Calculated properties

r²SCAN run on monoclinic Mg2TeO5 in C2/c, No. 15 finished: largest principal value of the r2SCAN BTE lattice thermal conductivity tensor at 300 K = 13.64 W/(m·K)
r²SCAN run on (1 5 1) orthorhombic YCu4Si2 surface in Cmmm, No. 65 finished: γ_surf = 1.53 J/m^2
r²SCAN, from the optical spectrum run on Hf5BN4 in I4/m finished: plasma frequency ω_p of the free electrons = 6.19 eV
Boltzmann equation in r²SCAN+U run on rhombohedral Li2CoTi3(PO4)6 in R3, No. 146 finished: average phonon linewidth-to-frequency ratio at 300 K from the Boltzmann transport equation with r2SCAN+U = 9.11 %
r²SCAN run on Ca6RhPt in P-31c finished: intraband plasma energy at the r2SCAN level = 2.38 eV, electrical resistivity of a square nanowire 8 nm wide at 300 K (r2SCAN) = 68.8 μΩ cm, Ziman resistivity ρ_e-ph at T = 77 K (r²SCAN) = 5.25 μΩ cm, Drude relaxation time at 300 K = 32.3 fs, phonon-limited temperature coefficient of resistivity α (r2SCAN, 300 K) = 0.349 % per K, ρ_max/ρ_min over crystal directions in r2SCAN = 1.11
r²SCAN+rVV10 run on LiSnP in R-3m finished: volume = 20.4 Å³/atom
HSE06 run on stannite Cu2ZnGeS4 in I-42m, No. 121 finished: highest zone-centre vibrational wavenumber from HSE06, excluding the LO shift = 388 1/cm, HSE06 I_IR of the most intense line = 538 km/mol per formula unit, volume-normalized sum of all IR mode intensities calculated with HSE06 = 11.36 km/mol per Å³, HSE06 intensity of the strongest IR band as a share of the total IR intensity = 31 %, HSE06 frequency of the most intense IR mode = 372 1/cm
r²SCAN with independent particles and HSE06's gap, where absorption reaches 1 per μm run on tetragonal Zn2GeSe4 in I-42m, No. 121 finished: threshold energy hν for an absorption coefficient of 1 per micron = 2.62 eV
HSE06 run on Mg3HgTe4 in P-43m, temperature: 300 finished: c-axis lattice thermal conductivity at 300 K from the Boltzmann transport equation with HSE06 = 3.03 W/(m·K)
r²SCAN run on monoclinic Ni3PdSi4 in P21/m, No. 11 finished: net transport spin polarization along the majority-spin direction = 0.00 %, ω_p,min over all directions = 4.36 eV, plasma frequency maximized over polarization directions = 5.42 eV, product of bulk resistivity and electron mean free path = 13.7 10⁻¹⁶ Ω m², resistivity–mean free path product along the most favorable axis = 11.1 10⁻¹⁶ Ω m², resistivity scaling figure of merit ρ_0 × λ (worst axis) = 18.2 10⁻¹⁶ Ω m²
r²SCAN, from the Fermi surface run on cubic Sr3Sb4O12 in Im-3m, No. 229 finished: mean plasma energy ħω_p = 3.20 eV
r²SCAN run on D024 TiPt3 in P63/mmc finished: volume = 15.1 Å³/atom; vs expt.: TiPt3 (P-3m1): volume 14.61 Å³/atom (diffraction)
r²SCAN+DMFT at 600 K with a fixed double counting, paramagnetic, from the conductivity under 0.5 eV run on rhombohedral Fe5Co4Ge in R-3m, No. 166, double counting: fixed, bands: r2scan, kelvin: 600, wavelength: 5000 finished: plasma energy ħω_p from σ_1(ω) below 0.5 eV in dynamical mean-field theory = 4.35 eV
r²SCAN run on tetragonal ordered CdSn0.5Si0.5As2 in I-4, No. 82 finished: high-frequency dielectric constant ε_∞ (r2SCAN) = 12.58
r²SCAN run on Re2N in P-31m finished: √⟨v_F²⟩ = 5.02 10⁵ m/s, a-axis plasma frequency = 4.99 eV, unscreened plasma frequency along b = 4.99 eV, plasma frequency ω_p along c = 5.36 eV
r²SCAN run on (1 1 1) tetragonal Ta2Ge surface in I4/mcm, No. 140 finished: E_vac − E_F = 4.11 eV
r²SCAN run on Sc3Ni2Al4 in P-6 finished: volumetric mass density = 4.01 g/cc, E_hull (compound itself excluded from the hull) = 12 meV atom⁻¹, cohesive energy = 4.60 eV per atom, DOS at the Fermi level = 0.30 per eV per atom
r²SCAN run on hexagonal SrPt2B in P6222, No. 180 finished: volume = 17.4 Å³/atom
r²SCAN+U run on tetragonal ZnAlCrO4 in P4122, No. 91 finished: E_form = -2.62 eV per atom
Boltzmann equation in r²SCAN, with Mg's mass set to 40.1 run on tetragonal MgHfN2 in I41/amd, No. 141, temperature: 300, mass of: Mg, mass: 40.1 finished: average lattice thermal conductivity at 300 K (BTE, r2SCAN) with the atomic mass of one element changed = 12.82 W/(m·K), largest eigenvalue of κ_lat (r2SCAN, phonon BTE, T = 300 K, one element's mass altered) = 13.27 W/(m·K), lattice thermal conductivity along the least conductive direction at 300 K (BTE, r2SCAN, one element's atomic mass modified) = 11.91 W/(m·K), ratio of maximum to minimum directional lattice thermal conductivity at 300 K from the Boltzmann transport equation with r2SCAN and an altered atomic mass for one element = 1.11, direction-averaged κ_L at 300 K without isotope scattering (r2SCAN phonon BTE, modified atomic mass for one element) = 13.11 W/(m·K), r²SCAN BTE mode-averaged phonon linewidth normalized by frequency at 300 K with mass substitution on one element = 1.56 %
r²SCAN+rVV10 run on orthorhombic ordered GeTe0.25Se0.75 in Pmn21, No. 31 finished: calculated Kane energy at the minimum direct band gap = 1.38 eV
Boltzmann equation in PBEsol run on tetragonal ordered Mg0.4Cd0.2Zn0.4S in I-4m2, No. 119, temperature: 300 finished: PBEsol-BTE ⟨κ_lat⟩ at 300 K = 8.66 W/(m·K), smallest principal value of the PBEsol BTE lattice thermal conductivity tensor at 300 K = 6.21 W/(m·K), κ_L,max/κ_L,min at 300 K from the PBEsol phonon BTE = 1.59, phonon ⟨Γ/ω⟩ at 300 K (PBEsol, BTE) = 1.54 %, κ_C/(κ_P + κ_C) at T = 300 K (PBEsol phonon BTE) = 2.11 %
r²SCAN run on Gd2Fe12P7 in Pm (remark: the magnetic order is undecided) finished: net magnetization = 0.45 Bohr magnetons per atom
the Bethe-Salpeter equation for an X-ray absorption spectrum (on r²SCAN's bands) run on orthorhombic In3AsS2 in Pmn21, No. 31, element: S finished: BSE-calculated cross-section σ at the first peak of the sulfur K-edge NEXAFS spectrum = 0.27 Mb
r²SCAN run on Ba4UN4 in C2/m finished: E_form = -1.04 eV per atom
DD-r²SCANH with spin-orbit coupling run on Ba2Sc2O5 in Ima2 finished: calculated band gap = 5.10 eV
r²SCAN run on tetragonal FeCo4 in I4/m, No. 87 finished: volumetric mass density = 8.80 g/cc, E_hull (compound itself excluded from the hull) = 84 meV atom⁻¹, cohesive energy = 4.72 eV per atom, DOS at the Fermi level = 0.68 per eV per atom
HSE06 run on MgAl2O4 spinel in Fd-3m, No. 227, temperature: 300 finished: lattice thermal conductivity (LTC) along the highest-LTC direction, HSE06-BTE, 300 K = 36.16 W/(m·K), mean phonon thermal conductivity κ_ph at 300 K for isotopically pure material (Boltzmann transport, HSE06) = 36.59 W/(m·K), relative weight of the four-phonon channel in the scattering of phonons that carry heat, from HSE06-based Boltzmann transport at 300 K = 2.6 %, phonon mean free path at 50% cumulative lattice thermal conductivity at 300 K (BTE, HSE06) = 88.3 nm, lattice thermal conductivity κ_a at 300 K (Boltzmann transport, HSE06 hybrid functional) = 36.16 W/(m·K), κ_ph,b (300 K, HSE06 BTE) = 36.16 W/(m·K); vs expt.: thermal conductivity 15 W/(m K) (ceramic)
strained cells' levels (r²SCAN, without spin-orbit coupling) run on LiNbO3-type ZnSnO3, temperature: 300, bands: hse06, carriers: electrons, doping: 19 finished: conduction-band deformation potential = 7.9 eV
r²SCAN+U run on triclinic Cu2NiSiO5 in P1, No. 1 finished: B_0 = 105 GPa
Meep, on r²SCAN run on Hf6ON2 in P-31m finished: wire-grid polarizer extinction ratio at 365 nm = 24.7 dB, wire-grid transmittance T at λ = 365 nm = 66 %
Boltzmann equation in r²SCAN, with S's mass set to 79.3 run on rhombohedral ZnGaAsS in R3m, No. 160, temperature: 300, mass of: S, mass: 79.3 finished: average lattice thermal conductivity at 300 K (BTE, r2SCAN) with the atomic mass of one element changed = 16.54 W/(m·K), largest eigenvalue of κ_lat (r2SCAN, phonon BTE, T = 300 K, one element's mass altered) = 16.76 W/(m·K), lattice thermal conductivity along the least conductive direction at 300 K (BTE, r2SCAN, one element's atomic mass modified) = 16.09 W/(m·K), ratio of maximum to minimum directional lattice thermal conductivity at 300 K from the Boltzmann transport equation with r2SCAN and an altered atomic mass for one element = 1.04, direction-averaged κ_L at 300 K without isotope scattering (r2SCAN phonon BTE, modified atomic mass for one element) = 16.93 W/(m·K), r²SCAN BTE mode-averaged phonon linewidth normalized by frequency at 300 K with mass substitution on one element = 0.92 %